crystal & symmetry & system & method & remark & result & experimental value \\
\hline
SiGe & R-3m & - & DFT-HSE06 & - & computed band gap 1.02 eV & Si0.5Ge0.5 (alloy, amorphous): optical gap 1.43 eV (film, hydrogenated a-Si,Ge:H, about 50 at.% Ge, magnetron sputtered, Tauc plot) \\
Pb$_3$Si$_5$ & Pmm2 & B replacing Si (BSi) (site 2 of 5), substituted fraction x = 1/20 & DFT-r2SCAN & - & density of states within about 0.4 eV of the Fermi level 0.207 states/eV per atom & - \\
Ge$_3$Sn$_2$SiN$_8$ & C2 & - & DFT-PBE & - & mean distance from Si to its 4 nearest neighbours 1.768 Å; mean distance from Sn to its 4 nearest neighbours 2.056 Å & - \\
Cd3Zn5S5Se3 & Cm & - & PET-MAD-S 1.6 (machine-learned potential) & - & volume 22.8 Å³/atom & - \\
Ga$_3$Sc$_2$AlN$_6$(10-10) surface & P31m & thickness t = 9.9 Å & MACE-MPA-0 (machine-learned potential) & - & surface energy 1.34 J/m2 & - \\
ScGe$_2$SbSe$_5$ & P3m1 & two-dimensional (2D) nanosheet, 1-layer & PET-MAD-S 1.6 (machine-learned potential) & doubtful: it includes the strain energy of another functional's geometry & energy of formation -0.65 eV/atom & - \\
HfZrO4 & Pmmn & (010) surface, 5.4 Å film & HSE06@PBE & - & computed smallest direct gap 4.393 eV & - \\
HfTi$_2$(100) surface & C2/m & thickness t = 21.2 Å & DFT-r2SCAN & doubtful: it includes the strain energy of another functional's geometry & surface energy 2.26 J/m2 & - \\
InSbTe$_3$ & - & two-dimensional (2D) nanosheet & LAK & doubtful: it includes the strain energy of another functional's geometry & energy of formation -0.18 eV/atom & - \\
MgSiN$_2$ (magnesium silicon nitride) & R3m & (11-20)-oriented surface, thickness t = 4.6 Å & HSE06@PBE & - & electron affinity 3.38 eV & - \\
NbV & - & (010)-oriented slab, film thickness ~14 Å, {110}-oriented with respect to the parent cubic axes, W in place of the outermost V & DFT-PBEsol & - & density of states within about 0.2 eV of the Fermi level 1.248 states/eV per atom & - \\
BiSbSe$_2$Te & R3m & two-dimensional (2D) nanosheet, number of layers: 2 & PBE+D3(BJ) & - & electron affinity 4.72 eV & - \\
MnFeNi$_2$(100) surface & I-4m2 & thickness t = 5.3 Å & DFT-PBE & - & density of states within about 0.2 eV of the Fermi level 1.028 states/eV per atom; spin polarisation near the Fermi level -42.16 %; largest spin moment on one atom 3.806 μB & - \\
RuCoSi$_2$ & P4/mmm & - & DFT-PBE & - & volume 11.7 Å³/atom & - \\
Pb$_2$SO & - & two-dimensional (2D) nanosheet & DFT-PBEsol & - & ionization energy 4.26 eV & - \\
WC-type niobium nitride(11-20) surface & - & thickness t = 8.9 Å & WC & - & computed band gap 0.00 eV & bulk NbN (δ, cubic, Fm-3m): band gap 0 eV (a metal, no gap) \\
filled skutterudite LaOs$_4$As$_{12}$ & - & neutral vacancy on the As sublattice (VAs), 34-atom host supercell, chemical potentials taken from the elemental phases & optB88-vdW & doubtful: it includes the strain energy of another functional's geometry & defect formation energy 2.88 eV & - \\
fcc scandium & - & - & PET-MAD-S 1.6 (machine-learned potential) & - & shear modulus (Hill average) 19.99 GPa; Young's modulus (Hill average) 52.29 GPa; elastic constant C11 58.35 GPa; elastic constant C12 38.83 GPa; elastic constant C44 32.18 GPa; Poisson's ratio (Hill average) 0.308 & Sc (P63/mmc): Young's modulus 74.4 GPa (CRC handbook value); Sc (hcp, α, P63/mmc): Poisson's ratio 0.279 (298 K); Sc (α, close-packed hexagonal, P63/mmc): shear modulus 29.1 GPa (300 K) \\
MgZnSi$_2$O$_6$ & R3 & vanadium replacing Si (site 1 of 2), 12.5% V doping & DFT-PBEsol & - & net spin moment of the cell 1 μB; largest spin moment on one atom 0.761 μB & - \\
HfTi2N3 & P-3m1 & Cl substituting for N (next to 6 Ti), 1 in 12 & r2SCAN+rVV10+SOC & - & substitution energy 3.41 eV & - \\
GaInSb$_2$(11-20) surface & P3m1 & thickness t = 4.5 Å & SevenNet-l3i5 (machine-learned potential) & - & surface energy 0.29 J/m2 & - \\
Sc$_2$GaBi$_3$ & P-6m2 & - & DFT-PBE & - & lattice constant a 4.650 Å; lattice constant c 9.201 Å & - \\
ScInN$_2$ & P-1 & neutral vacancy on the Sc sublattice (VSc) (site 2 of 2), 24-atom host supercell, chemical potentials taken from the elemental phases & DFT-PBEsol & doubtful: it relaxed to a cell whose proportions differ from the given one's by over 8% & defect formation energy 9.24 eV & - \\
PtGeO$_3$(010) surface & Cc & thickness t = 11.7 Å & DFT-PBEsol & - & surface energy 1.37 J/m2 & - \\